Q: What does HSE03 give for ScNi4In in Cmmm?
A: The mean atomic volume is 14 Å³/atom.

Q: What does DFT (LDA) give for Ti2Zr4N3 in Cm?
A: The average DOS within approximately ±0.2 eV of the Fermi level is 0.675 states/eV per atom.

Q: What does PET-MAD-S 1.6 (machine-learned potential) give for Ca2Ir2ZnSi in P4mm?
A: The second-order elastic constant C44 is 29.83 GPa, the νH is 0.190, the polycrystalline longitudinal sound velocity is 3.623 km/s, the transverse acoustic velocity vT in polycrystalline form is 2.242 km/s and the Debye characteristic temperature from elastic data is 267.3 K.

Q: What does DFT-PBEsol give for ordered AgGa0.5Al0.5O2 in P-6m2?
A: The enthalpy of formation is -1.7 eV/atom.

Q: What does DFT (LDA) give for ordered MgSn0.5Ge0.5N2 in Pmn21?
A: The mean atomic volume is 13 Å³/atom.

Task: estimate the MACE-MPA-0 (machine-learned potential) result for Ca2AuZn3 in R-3m.
Answer: B0 55 GPa

Task: estimate the HSE03 result for Y2PdAg in P4/mmm.
Answer: calculated energy gap 0.0 eV

Q: What does DFT-PBEsol give for K2ZnCdSTe2 in Cm (remark: doubtful)?
A: The CBM effective mass is 0.32 m_e.

Task: estimate the HSE06+D3(BJ) result for ordered TaMo0.5W0.5S4 in P1 (remark: doubtful: the cells may differ in a second way, such as a distortion that only some of them made, so their differences needn't come from the stated change).
Answer: formation energy referenced to the Cm phases of TaWS4 and TaMoS4 -6.438 meV/atom

Task: estimate the MACE-MPA-0 (machine-learned potential) result for AlIr2Sn2 in P-3m1.
Answer: frequency of the lowest Γ-point optical mode (negative values denote imaginary frequencies) 83.81 1/cm

Task: estimate the DFT (r2SCAN) result for Fe5Ga in Cmmm (biaxially strained by +1.6% in the (001) plane) (remark: without LO-TO splitting).
Answer: ω_max(Γ) 299 1/cm

Task: estimate the DFT (r2SCAN) result for Ir5Rh in P4/mmm.
Answer: average DOS within approximately ±0.2 eV of the Fermi level 0.927 states/eV per atom, ħω_p (directional average) 9.728 eV, ωp (basal plane) 9.969 eV, bare c-axis plasma frequency ωp,c 9.228 eV, directionally averaged resistivity–mean free path product 4.109 10⁻¹⁶ Ω m² and ρλ figure of merit for basal-plane transport 3.888 10⁻¹⁶ Ω m²

Q: What does DFT-PBEsol give for MoZn in P21/m?
A: The average DOS within approximately ±0.2 eV of the Fermi level is 0.446 states/eV per atom, the average vF is 4.221 10⁵ m/s, the ħω_p (directional average) is 4.351 eV and the directionally averaged resistivity–mean free path product is 14.06 10⁻¹⁶ Ω m².

Q: What does MS1 give for Mg6PdIn2 in P-62m?
A: The mean atomic volume is 21 Å³/atom.

Task: estimate the HISS result for Ni5Tl in Cmmm (remark: doubtful: the cell isn't fully relaxed).
Answer: average DOS within approximately ±0.2 eV of the Fermi level 0.263 states/eV per atom, spin polarization near the Fermi level -20.48 % and maximum site-projected spin moment 0.991 μB

Task: estimate the DFT (LDA) result for Y2AsN in P4/mmm (under an applied pressure of 5 GPa) (remark: without LO-TO splitting).
Answer: ω_max(Γ) 321 1/cm

Q: What does SCAN give for Fr2MgZnI6 in P-3m1?
A: The mean atomic volume is 41 Å³/atom.

Q: What does r2SCAN+rVV10 give for Co6In2CN in Fm-3m?
A: The mean atomic volume is 11 Å³/atom.

Q: What does PET-OMAD-S (machine-learned potential) give for Zn2Hg2SSeTe2 in Cmm2?
A: The enthalpy of formation is -0.3 eV/atom.

Task: estimate the DFT (r2SCAN) result for PbCdSn2Se4 in P2/m.
Answer: mean atomic volume 27 Å³/atom

Task: estimate the DFT (r2SCAN) result for Y3CuPbS7 in P63.
Answer: CBM effective mass 0.52 m_e

Q: What does DFT-PBEsol give for Ti6Si2As in P-62m?
A: The second-order elastic constant C33 is 207.2 GPa, the second-order elastic constant C44 is 97.75 GPa, the νH is 0.265, the polycrystalline longitudinal sound velocity is 7.250 km/s, the transverse acoustic velocity vT in polycrystalline form is 4.097 km/s and the Debye characteristic temperature from elastic data is 545.4 K.

Task: estimate the r2SCAN+SOC result for B19 VPt in Pmma.
Answer: mean atomic volume 14 Å³/atom
In experiments on VPt (P4/mmm), the volume is 14.08 Å³/atom (diffraction).

Q: What does hybrid DFT (HSE06) give for PbScO2F in P21/m?
A: The B0 is 37 GPa.